Calculated properties

## Ag5InF8 (C2/m, #12)
DFT-HSE06 results
calculated minimum direct energy gap: 2.312 eV

## ZnInSiN3 (Cc, #9), in the ZnInGeN3 lattice
vdW-DF-cx results
calculated minimum direct energy gap: 1.730 eV

## Zn2Mg2SSe3 (P3m1, #156)
DFT-HSE06 results
calculated minimum direct energy gap: 2.910 eV

## BaAl2ZrO6 (P4/mmm, #123), pressure: 5 GPa
HSE06@PBE results
calculated minimum direct energy gap: 4.081 eV

## Ga5Al3Se5S3 (P3m1, #156), pressure: 4.5 GPa
rev-vdW-DF2 results
calculated minimum direct energy gap: 1.364 eV

## Cd4Zn4Se7Te (Pmm2, #25)
N12-SX results
calculated minimum direct energy gap: 1.634 eV

## SnTi2S2Se4 (P3m1, #156)
DFT-HSE06 results
remark: doubtful
calculated minimum direct energy gap: 0.681 eV

## Sn4Se3SC4N4F4 (Pm)
r2SCAN+rVV10 results
calculated minimum direct energy gap: 2.971 eV

## Ga2Al3P5 (Cm, #8), uniaxial strain ε = +1.5% along [100]
N12 results
calculated minimum direct energy gap: 2.185 eV

## K3SeO4F (P-43m, #215)
DFT-HSE06 results
calculated minimum direct energy gap: 6.222 eV

## MgHg2S2Se (C2, #5)
rev-vdW-DF2 results
calculated minimum direct energy gap: 1.016 eV

## IAtCl2 (P-1), at 1 GPa
r2SCAN+D3(BJ) results
calculated minimum direct energy gap: 0.562 eV

## Cd2ZnS3 (Cc)
DFT-HSE06 results
calculated minimum direct energy gap: 2.310 eV

## Ba5Se2S2Te (Immm, #71)
DFT-PBEsol results
calculated minimum direct energy gap: 1.793 eV

## YAlTa2O8 (P2, #3)
DFT-HSE06 results
calculated minimum direct energy gap: 5.463 eV
median optical excitation energy: 10.47 eV

## C6H9N3S2 (P21), +2.4% biaxial strain in the (001) plane
HSE06+D3(BJ) results
calculated minimum direct energy gap: 2.988 eV
orientationally averaged effective hole mass (harmonic average): 3.669 m_0

## nitrogen (R-3c, #167), +1.2% shear, axes [1-100] and [11-20]
GW (G₀W₀@r2SCAN) results
calculated minimum direct energy gap: 13.65 eV
experiment: N2 (Pa-3): optical gap 8.5 eV (film, 6 K, VUV absorption)

## C6Cl4S6Os2 (C2/m, #12), pressure: 2 GPa
DFT-HSE06 results
calculated minimum direct energy gap: 2.799 eV

## Mg2Hg3Te5 (I-4m2, #119)
TASK results
calculated minimum direct energy gap: 1.071 eV

## Cs2TlCl5 (I4mm), -1.5% uniaxial strain along [110]
WC results
calculated minimum direct energy gap: 2.570 eV

## Ba3SnHf2O9 (P4/mmm, #123), pressure: 1.5 GPa
HSE06@PBE results
calculated minimum direct energy gap: 4.642 eV

## Ca2PbCl6 (P-31m), -1.5% biaxial strain in the (0001) plane
SOGGA11-X results
calculated minimum direct energy gap: 6.735 eV

## Cd3BeSe4 (R3m, #160)
GW (G₀W₀@r2SCAN) results
calculated minimum direct energy gap: 1.892 eV

## powellite (calcium molybdate), +2.25% shear, axes [110] and [001]
DFT-HSE06 results
calculated minimum direct energy gap: 5.048 eV
orientationally averaged effective hole mass (harmonic average): 2.130 m_0
energy difference ΔE with respect to the unstrained lattice: 0.711 meV/atom
shear stress σ_s: 0.764 GPa
experiment: unstrained CaMoO4 (I41/a): band gap 3.87 eV (powder, optical band gap)

## Rb2SnSb2 (Ibam, #72)
DD-RSH-CAM results
calculated minimum direct energy gap: 1.576 eV

## AgHg2GaTe4 (I-42m, #121), ε_biax = -1.5% in the (001) plane
DFT-HSE06 results
calculated minimum direct energy gap: 0.552 eV
energy difference ΔE with respect to the unstrained lattice: 2.222 meV/atom
average in-plane stress (tensile positive): -0.710 GPa

## KLaSe2 (R-3m, #166)
evGW0@r2SCAN results
calculated minimum direct energy gap: 4.188 eV

## Cd5HgS5Te (P3m1, #156)
PBE0 results
remark: doubtful: the result may owe much to the strain of another method's geometry
calculated minimum direct energy gap: 0.986 eV

## AgCd2InSe4 (I-42m, #121)
MS0 results
calculated minimum direct energy gap: 0.539 eV

## C5FeO5 (C2/c, #15)
HLE17 results
calculated minimum direct energy gap: 3.587 eV

## Hg2Zn3S3Te2 (R3m, #160)
B3LYP results
calculated minimum direct energy gap: 0.912 eV

## PbGe3Te4 (R3m)
QSGW results
calculated minimum direct energy gap: 1.102 eV
median optical excitation energy: 2.507 eV